Calculated properties

Ta<sub>2</sub>NiGe (010) surface [P2<sub>1</sub>/m, no. 11], 5.4 Å thick film by r2SCAN+rVV10 (remark: doubtful: the gap is so narrow that the bands may be crossed or inverted) => theoretical smallest direct gap 0.156 eV
Pt<sub>3</sub>TeS<sub>2</sub>Se<sub>3</sub> [Cm, no. 8], atomically thin sheet, number of layers: 3 by DFT-r2SCAN => theoretical smallest direct gap 0.457 eV
GeSiS3 [P21/c] by r2SCAN+rVV10 => theoretical smallest direct gap 2.348 eV
SrCuBiSe<sub>3</sub> (010) surface [P2<sub>1</sub>/m, no. 11], 8.2 Å thick film by HISS+SOC => theoretical smallest direct gap 1.726 eV
BeGeN<sub>2</sub> (110) surface [I-42d, no. 122], 4.4 Å thick film by HSE12 => theoretical smallest direct gap 2.679 eV [observed: bulk BeGeN2 (Pmc21): band gap 4.9 eV (powder, diffuse reflectance)]
Ba2HgAsSb [P21/m], (010) surface, 14.1 Å film by HSE12s => theoretical smallest direct gap 1.286 eV
InBNP (010) surface [Cm, no. 8], 7.5 Å thick film by DFT-HSE06 => theoretical smallest direct gap 1.331 eV
Pt<sub>3</sub>Sn<sub>2</sub>SeS<sub>9</sub> [Cm, no. 8], atomically thin sheet, number of layers: 2 by DFT-r2SCAN => theoretical smallest direct gap 1.426 eV
CsC [Pnma] by DFT-HSE06 (remark: doubtful: the cell isn't fully relaxed) => theoretical smallest direct gap 4.311 eV
SbS2 [C2/m], sheet, 2 layers by rVV10 => theoretical smallest direct gap 1.236 eV
cubic BaF2 [Fm-3m] by DFT-HSE06 => theoretical smallest direct gap 8.843 eV [observed: smallest direct gap 11.0 eV (far-UV reflectance)]
K<sub>2</sub>PbSeTe (010) surface [P2<sub>1</sub>/m, no. 11], 13.5 Å thick film by HSEsol => theoretical smallest direct gap 1.804 eV
Ti4CoBi2 [I4/mcm], (101) surface, 4.4 Å film by DFT-HSE06 (remark: doubtful) => theoretical smallest direct gap 0.335 eV
CaAgF<sub>3</sub> (11-20) surface [R3c, no. 161], 8.9 Å thick film by DFT-PBEsol => theoretical smallest direct gap 2.327 eV
Rb2AsOF5 [I4mm], (100) surface, 8.9 Å film by N12 => theoretical smallest direct gap 3.474 eV
paratellurite (tellurium dioxide), (100) surface, 9.7 Å thick film by DFT (LDA) => theoretical smallest direct gap 2.884 eV [observed: bulk TeO2 (alpha-TeO2 (paratellurite), P41212): smallest direct gap 3.79 eV (powder, diffuse reflectance spectroscopy)]